Computed values

Task: estimate the DFT (PBEsol) result for the (112̄0) ZnCdNF surface (P3m1, no. 156) (5.1 Å thin film).
Answer: surface energy γ 0.73 J/m^2

Task: estimate the DFT (PBE) result for a neutral Mo-on-W antisite in TaWMo2N4 (P3m1) (32-atom cell).
Answer: electronic density of states near the Fermi level (within about 0.4 eV) 0.321 states/eV per atom

Task: estimate the r2SCAN meta-GGA result for a neutral Os vacancy (V_Os) in osmium diselenide (OsSe₂) (Pa3̄, no. 205) (periodic cell with 24 atoms) (remark: doubtful).
Answer: electronic density of states near the Fermi level (within about 0.4 eV) 0.339 states/eV per atom

Q: What does r2SCAN meta-GGA give for substitutional Ag on the Y site (Ag_Y) in B2 YMg (1/16 substitution)?
A: The cell parameter a is 3.787 Å, the mean distance between the dopant and its 8 nearest neighbours is 3.116 Å and the relative change in volume per atom is -1.792 %.

Q: What does r2SCAN meta-GGA give for neutral interstitial S (Sᵢ) in B1 magnesium sulphide (supercell size: 32 atoms, chemical potential limit: Mg-rich) (remark: doubtful: the cell, or its vacuum, may be too small for this result)?
A: The energy of formation is 6.14 eV.

Q: What does DFT (PBEsol) give for substitutional S on the N site (S_N) in GaW₃N (Pm3̄m, no. 221) (x_S = 25%)?
A: The cell parameter a is 4.162 Å, the mean distance between the dopant and its 6 nearest neighbours is 2.219 Å and the relative change in volume per atom is 5.881 %.

Task: estimate the RPBE result for the (001) B20 cobalt monosilicide surface (P2₁3, no. 198) (4.4 Å thin film) (remark: doubtful: it includes the strain energy of another functional's geometry).
Answer: surface energy γ 1.64 J/m^2

Q: What does HSE06@PBE give for the (110) surface plane of sodium antimonite (NaSbO₂) (C2/c, no. 15) (9.2 Å thin film)?
A: The electron affinity (EA) is 1.94 eV.

Q: What does DFT-LDA give for the (101̄0) wurtzite boron phosphide surface (8.3 Å thin film)?
A: The ionisation energy is 5.34 eV.

Experimentally, bulk PbO (P4/nmm) has a smallest direct gap of 2.84 eV (300 K, optical absorption).
Q: What does WC give for a nanosheet of litharge (lead monoxide) (number of layers: 2)?
A: The theoretical direct gap Eg,dir is 2.195 eV.

Q: What does r2SCAN meta-GGA give for the (001) NbTiN₂ surface (I4₁/amd, no. 141) (6.4 Å thin film)?
A: The mean distance to the closest neighbouring atom is 2.083 Å, the separation of the film's two opposite outermost atomic planes is 4.590 Å and the shortest interatomic distance d_min is 1.958 Å.

Experimentally, HfO2 (phase not stated) has a band gap of 5.6 eV (approximate, gate dielectric).
Task: estimate the DFT (PBEsol) result for the (100) surface of HfO2 (Pca21) (5.2 Å film).
Answer: theoretical band gap 4.07 eV

Q: What does HSE06@PBE give for the (100) surface of Zn3O2S (Imm2) (6.9 Å film)?
A: The electron affinity (EA) is 4.07 eV.

Task: estimate the HSE06@PBE result for a thin (110)-oriented layer of indium(III) phosphide (InP) (approx. thickness 13 Å, N instead of the outermost P) (remark: doubtful: the gap is so narrow that the bands may be crossed or inverted).
Answer: theoretical band gap 0.10 eV

Q: What does DFT-LDA give for a neutral N vacancy (V_N) (site 3 of 4) in α-silicon nitride (P31c, no. 159) (periodic cell with 28 atoms) (remark: doubtful)?
A: The total spin magnetic moment of the cell is 0.500 Bohr magnetons and the highest spin moment of any atom is 0.153 Bohr magnetons.

Task: estimate the r2SCAN meta-GGA result for Cd₃S₂Se (P3̄m1, no. 164) (remark: doubtful: the average over energy may be far from the value at the Fermi level itself, and can even change the other way).
Answer: electronic density of states near the Fermi level (within about 0.4 eV) 0.093 states/eV per atom